Computed values

## RuCoPbO6 (space group P312), at 2 GPa
DFT (r2SCAN) results
lattice parameter along the a axis: 5.021 Å
unit-cell edge length c: 4.774 Å
crystal density: 7.378 g/cm^3
⟨d_NN⟩: 1.916 Å
shortest Co–X distance (X in the first shell): 1.857 Å
d_max from Co to its first coordination shell: 1.857 Å

## LaGeNO₂ (space group No. 74)
hybrid DFT (HSE06) results
lattice parameter along the a axis: 5.470 Å
b: 7.526 Å
unit-cell edge length c: 5.560 Å
crystal density: 7.473 g/cm^3
⟨d_NN⟩: 2.036 Å

## Cu₃NbSe₃Te (space group No. 160)
DFT (r2SCAN) results
lattice parameter along the a axis: 8.188 Å
unit-cell edge length c: 9.766 Å
crystal density: 5.693 g/cm^3
⟨d_NN⟩: 2.464 Å

## Ti₄N (space group No. 65)
DFT (r2SCAN) results
lattice parameter along the a axis: 6.925 Å
b: 6.974 Å
unit-cell edge length c: 3.018 Å
crystal density: 4.682 g/cm^3
⟨d_NN⟩: 2.063 Å

## GeSi₃ (space group No. 187)
DFT (r2SCAN) results
lattice parameter along the a axis: 3.866 Å
unit-cell edge length c: 12.78 Å
crystal density: 3.150 g/cm^3
⟨d_NN⟩: 2.367 Å
shortest Si–X distance (X in the first shell): 2.360 Å
d_max from Si to its first coordination shell: 2.413 Å

## CsRbLi₂S₂ (space group No. 99)
hybrid DFT (HSE06) results
lattice parameter along the a axis: 4.428 Å
unit-cell edge length c: 7.676 Å
crystal density: 3.270 g/cm^3
⟨d_NN⟩: 2.817 Å

## Sc₂AlN₃ (space group No. 71)
DFT (PBEsol) results
lattice parameter along the a axis: 3.061 Å
b: 4.419 Å
unit-cell edge length c: 9.157 Å
crystal density: 4.261 g/cm^3
⟨d_NN⟩: 2.126 Å
shortest N–X distance (X in the first shell): 2.092 Å

## MgNb₂Ni₃ (space group No. 123)
DFT (r2SCAN) results
lattice parameter along the a axis: 2.765 Å
unit-cell edge length c: 10.90 Å
crystal density: 7.693 g/cm^3
⟨d_NN⟩: 2.659 Å
shortest Ni–X distance (X in the first shell): 2.639 Å
d_max from Ni to its first coordination shell: 2.765 Å

## β-GaS (space group P63/mmc), -1.5% uniaxial strain along [0001]
r²SCAN+D3(BJ) results
lattice parameter along the a axis: 3.581 Å
unit-cell edge length c: 15.25 Å
crystal density: 3.990 g/cm^3
⟨d_NN⟩: 2.326 Å
shortest Ga–X distance (X in the first shell): 2.326 Å
d_max from Ga to its first coordination shell: 2.431 Å
experiment: unstrained GaS (2H hexagonal (beta), P63/mmc): a = 3.587, c = 15.504 Å (X-ray diffraction); unstrained GaS (hexagonal, P63/mmc): density = 3.75 g/cm³

## In₃GaAs₄ (space group No. 25)
DFT (r2SCAN) results
lattice parameter along the a axis: 4.238 Å
b: 8.490 Å
unit-cell edge length c: 5.995 Å
crystal density: 5.496 g/cm^3
⟨d_NN⟩: 2.552 Å

## C49 hafnium disilicide (space group No. 63), at 8 GPa
DFT (r2SCAN) results
lattice parameter along the a axis: 3.603 Å
b: 14.19 Å
unit-cell edge length c: 3.596 Å
crystal density: 8.475 g/cm^3
⟨d_NN⟩: 2.520 Å
shortest Hf–X distance (X in the first shell): 2.643 Å
experiment: HfSi2 (C49, Cmcm) at ambient pressure: density = 8030 kg/m³, or 8.03 g/cm³; HfSi2 (Cmcm): a = 3.672, b = 14.57, c = 3.641 Å (diffraction, on the paper's own axes)

## SrZn2P2 (space group P-3m1)
DFT (PBEsol) results
lattice parameter along the a axis: 4.048 Å
unit-cell edge length c: 7.020 Å
crystal density: 4.672 g/cm^3
⟨d_NN⟩: 2.551 Å
shortest Zn–X distance (X in the first shell): 2.432 Å
d_max from Zn to its first coordination shell: 2.497 Å
experiment: a = 4.1 Å (powder, Guinier X-ray diffraction)